First-principles data

MACE-MPA-0 (machine-learned potential) predicts that ordered Sn$_{0.8}$Ge$_{0.2}$Te in R$\bar{3}$m has a stiffness matrix element C44 of 36.63 GPa, a Poisson's ratio from the Hill-averaged bulk and shear moduli of 0.263, a polycrystalline longitudinal sound velocity of 3.313 km s⁻¹, a transverse acoustic velocity v$_{T}$ in polycrystalline form of 1.879 km s⁻¹ and an elastic-constant Debye temperature T$_{D}$ of 196.9 K. In experiments on Sn0.8Ge0.2Te (alloy, NaCl type, Fm-3m), the Debye temperature is 130 K (powder, effective value for Sn atoms, cubic phase, p-type, Mössbauer recoilless fraction).

PET-OMAD-S (machine-learned potential) gives rubidium beryllium arsenide (RbBeAs) in P$\bar{6}$m2 a stiffness matrix element C44 of 21.59 GPa, a Poisson's ratio from the Hill-averaged bulk and shear moduli of 0.190, a polycrystalline longitudinal sound velocity of 4.562 km s⁻¹, a transverse acoustic velocity v$_{T}$ in polycrystalline form of 2.823 km s⁻¹ and an elastic-constant Debye temperature T$_{D}$ of 322.6 K.

SevenNet-l3i5 (machine-learned potential) gives C$_{2}$N$_{3}$Ta$_{2}$V$_{3}$ in P3m1 a stiffness matrix element C44 of 96.14 GPa, a Poisson's ratio from the Hill-averaged bulk and shear moduli of 0.349, a polycrystalline longitudinal sound velocity of 7.276 km s⁻¹, a transverse acoustic velocity v$_{T}$ in polycrystalline form of 3.500 km s⁻¹ and an elastic-constant Debye temperature T$_{D}$ of 544.8 K.

SevenNet-l3i5 (machine-learned potential) gives BaScAl intermetallic in P4/nmm (remark: doubtful: it relaxed to a cell whose proportions differ from the given one's by over 8%) a stiffness matrix element C44 of 13.01 GPa, a Poisson's ratio from the Hill-averaged bulk and shear moduli of 0.313, a polycrystalline longitudinal sound velocity of 3.515 km s⁻¹, a transverse acoustic velocity v$_{T}$ in polycrystalline form of 1.835 km s⁻¹ and an elastic-constant Debye temperature T$_{D}$ of 189.6 K.

SevenNet-l3i5 (machine-learned potential) predicts that InB4N5 in I-4m2 has a stiffness matrix element C44 of 116.8 GPa, a Poisson's ratio from the Hill-averaged bulk and shear moduli of 0.235, a polycrystalline longitudinal sound velocity of 9.137 km s⁻¹, a transverse acoustic velocity v$_{T}$ in polycrystalline form of 5.375 km s⁻¹ and an elastic-constant Debye temperature T$_{D}$ of 905.7 K.

PET-OMAD-S (machine-learned potential) gives Zr$_{3}$In intermetallic in P6$_{3}$/mmc a stiffness matrix element C44 of 40.43 GPa, a Poisson's ratio from the Hill-averaged bulk and shear moduli of 0.316, a polycrystalline longitudinal sound velocity of 4.554 km s⁻¹, a transverse acoustic velocity v$_{T}$ in polycrystalline form of 2.363 km s⁻¹ and an elastic-constant Debye temperature T$_{D}$ of 282.8 K.

PET-MAD-S 1.6 (machine-learned potential) gives molybdenum ruthenium silicide (MoRu$_{2}$Si) in P4/mmm a stiffness matrix element C44 of 118.9 GPa, a Poisson's ratio from the Hill-averaged bulk and shear moduli of 0.305, a polycrystalline longitudinal sound velocity of 6.222 km s⁻¹, a transverse acoustic velocity v$_{T}$ in polycrystalline form of 3.298 km s⁻¹ and an elastic-constant Debye temperature T$_{D}$ of 461.8 K.

DFT-PBEsol gives chalcopyrite CuGaTe$_{2}$ a stiffness matrix element C44 of 35.50 GPa, a Poisson's ratio from the Hill-averaged bulk and shear moduli of 0.296, a polycrystalline longitudinal sound velocity of 3.902 km s⁻¹, a transverse acoustic velocity v$_{T}$ in polycrystalline form of 2.102 km s⁻¹ and an elastic-constant Debye temperature T$_{D}$ of 233.5 K. When it is measured, the longitudinal speed of sound is 3.817 km/s, the transverse speed of sound is 2.115 km/s (polycrystal, ultrasonic pulse-echo) and the Debye temperature is 226.2 K (extrapolated to 0 K).

PET-OMat-S (machine-learned potential) predicts that ordered W$_{0.75}$Mo$_{0.25}$N in P3m1 has a stiffness matrix element C44 of 52.10 GPa, a Poisson's ratio from the Hill-averaged bulk and shear moduli of 0.377, a polycrystalline longitudinal sound velocity of 5.652 km s⁻¹, a transverse acoustic velocity v$_{T}$ in polycrystalline form of 2.516 km s⁻¹ and an elastic-constant Debye temperature T$_{D}$ of 370.1 K.

PET-OMat-S (machine-learned potential) predicts that AgCuSiTe$_{4}$Zn in I$\bar{4}$ has a stiffness matrix element C44 of 28.81 GPa, a maximum zone-centre phonon frequency ω$_{max}$ of the modelled cell of 315.2 1/cm, a Poisson's ratio from the Hill-averaged bulk and shear moduli of 0.297, a polycrystalline longitudinal sound velocity of 3.605 km s⁻¹, a transverse acoustic velocity v$_{T}$ in polycrystalline form of 1.935 km s⁻¹ and an elastic-constant Debye temperature T$_{D}$ of 209.4 K.

DFT-PBEsol predicts that MgIrAgAl intermetallic in F$\bar{4}$3m has a stiffness matrix element C44 of 81.77 GPa, a direction-averaged Drude plasma frequency of 6.978 eV, a direction-averaged resistivity scaling figure of merit (ρ$_{0λ}$) of 9.590 10⁻¹⁶ Ω m², a Poisson's ratio from the Hill-averaged bulk and shear moduli of 0.355, a polycrystalline longitudinal sound velocity of 4.592 km s⁻¹ and a transverse acoustic velocity v$_{T}$ in polycrystalline form of 2.175 km s⁻¹.

DFT-PBEsol predicts that Hg2Zn3S2Te3 in R3m has a stiffness matrix element C44 of 17.31 GPa, a Poisson's ratio from the Hill-averaged bulk and shear moduli of 0.337, a polycrystalline longitudinal sound velocity of 3.467 km s⁻¹, a transverse acoustic velocity v$_{T}$ in polycrystalline form of 1.720 km s⁻¹ and an elastic-constant Debye temperature T$_{D}$ of 192.2 K.

SevenNet-l3i5 (machine-learned potential) predicts that BaMgOS in P6$_{3}$mc has a stiffness matrix element C44 of 27.16 GPa, a Poisson's ratio from the Hill-averaged bulk and shear moduli of 0.298, a polycrystalline longitudinal sound velocity of 4.602 km s⁻¹, a transverse acoustic velocity v$_{T}$ in polycrystalline form of 2.470 km s⁻¹ and an elastic-constant Debye temperature T$_{D}$ of 287.9 K.

PET-OMat-S (machine-learned potential) gives ordered Zr$_{0.5}$Hf$_{0.5}$Ga$_{3}$ in P4/mmm a stiffness matrix element C44 of 34.89 GPa, a Poisson's ratio from the Hill-averaged bulk and shear moduli of 0.329, a polycrystalline longitudinal sound velocity of 4.108 km s⁻¹, a transverse acoustic velocity v$_{T}$ in polycrystalline form of 2.074 km s⁻¹ and an elastic-constant Debye temperature T$_{D}$ of 266.9 K.

PET-OMat-S (machine-learned potential) gives BaCuInSn in R3m a stiffness matrix element C44 of 22.72 GPa, a Poisson's ratio from the Hill-averaged bulk and shear moduli of 0.284, a polycrystalline longitudinal sound velocity of 3.215 km s⁻¹, a transverse acoustic velocity v$_{T}$ in polycrystalline form of 1.767 km s⁻¹ and an elastic-constant Debye temperature T$_{D}$ of 189.4 K.

rVV10 gives BiGeSe$_{3}$ in R$\bar{3}$ a stiffness matrix element C44 of 12.51 GPa and a Poisson's ratio from the Hill-averaged bulk and shear moduli of 0.285.

PET-OMat-S (machine-learned potential) gives tantalum niobium titanium nitride (TaNb$_{3}$TiN$_{5}$) in P3m1 a stiffness matrix element C44 of 178.9 GPa, a Poisson's ratio from the Hill-averaged bulk and shear moduli of 0.228, a polycrystalline longitudinal sound velocity of 8.069 km s⁻¹, a transverse acoustic velocity v$_{T}$ in polycrystalline form of 4.791 km s⁻¹ and an elastic-constant Debye temperature T$_{D}$ of 713.8 K.

MACE-MPA-0 (machine-learned potential) gives yttrium silver arsenide (YAg$_{5}$As) in P4/mmm a stiffness matrix element C44 of 9.94 GPa, a Poisson's ratio from the Hill-averaged bulk and shear moduli of 0.423, a polycrystalline longitudinal sound velocity of 3.097 km s⁻¹, a transverse acoustic velocity v$_{T}$ in polycrystalline form of 1.134 km s⁻¹ and an elastic-constant Debye temperature T$_{D}$ of 139.2 K.

DFT-PBEsol gives lead cadmium tin selenide (Pb$_{2}$CdSnSe$_{4}$) in R$\bar{3}$m a stiffness matrix element C44 of 32.68 GPa, a Poisson's ratio from the Hill-averaged bulk and shear moduli of 0.314, a polycrystalline longitudinal sound velocity of 3.468 km s⁻¹, a transverse acoustic velocity v$_{T}$ in polycrystalline form of 1.806 km s⁻¹ and an elastic-constant Debye temperature T$_{D}$ of 202.3 K.

SevenNet-0 (machine-learned potential) gives potassium gold iodide (K$_{3}$Au$_{2}$I) in P4/mmm a stiffness matrix element C44 of 6.44 GPa, a Poisson's ratio from the Hill-averaged bulk and shear moduli of 0.284, a polycrystalline longitudinal sound velocity of 2.216 km s⁻¹, a transverse acoustic velocity v$_{T}$ in polycrystalline form of 1.217 km s⁻¹ and an elastic-constant Debye temperature T$_{D}$ of 122.9 K.

SevenNet-0 (machine-learned potential) predicts that Cd3N2 in R-3c has a stiffness matrix element C44 of 27.52 GPa, a Poisson's ratio from the Hill-averaged bulk and shear moduli of 0.378, a polycrystalline longitudinal sound velocity of 4.351 km s⁻¹, a transverse acoustic velocity v$_{T}$ in polycrystalline form of 1.929 km s⁻¹ and an elastic-constant Debye temperature T$_{D}$ of 255.9 K.

DFT-PBEsol gives Pb$_{3}$S$_{3}$Se$_{2}$Sn$_{2}$ in R3m a stiffness matrix element C44 of 50.68 GPa, a Poisson's ratio from the Hill-averaged bulk and shear moduli of 0.264, a polycrystalline longitudinal sound velocity of 3.755 km s⁻¹, a transverse acoustic velocity v$_{T}$ in polycrystalline form of 2.126 km s⁻¹ and an elastic-constant Debye temperature T$_{D}$ of 237.9 K.

DFT-PBEsol predicts that rhodium nickel phosphide (RhNiP) in F$\bar{4}$3m has a stiffness matrix element C44 of 61.72 GPa, a direction-averaged Drude plasma frequency of 5.576 eV, a direction-averaged resistivity scaling figure of merit (ρ$_{0λ}$) of 10.40 10⁻¹⁶ Ω m², a Poisson's ratio from the Hill-averaged bulk and shear moduli of 0.367, a polycrystalline longitudinal sound velocity of 6.181 km s⁻¹ and a transverse acoustic velocity v$_{T}$ in polycrystalline form of 2.836 km s⁻¹.

MACE-MPA-0 (machine-learned potential) gives HfTiNS in P-3m1 a stiffness matrix element C44 of 104.0 GPa, a Poisson's ratio from the Hill-averaged bulk and shear moduli of 0.266, a polycrystalline longitudinal sound velocity of 5.836 km s⁻¹, a transverse acoustic velocity v$_{T}$ in polycrystalline form of 3.296 km s⁻¹ and an elastic-constant Debye temperature T$_{D}$ of 459.5 K.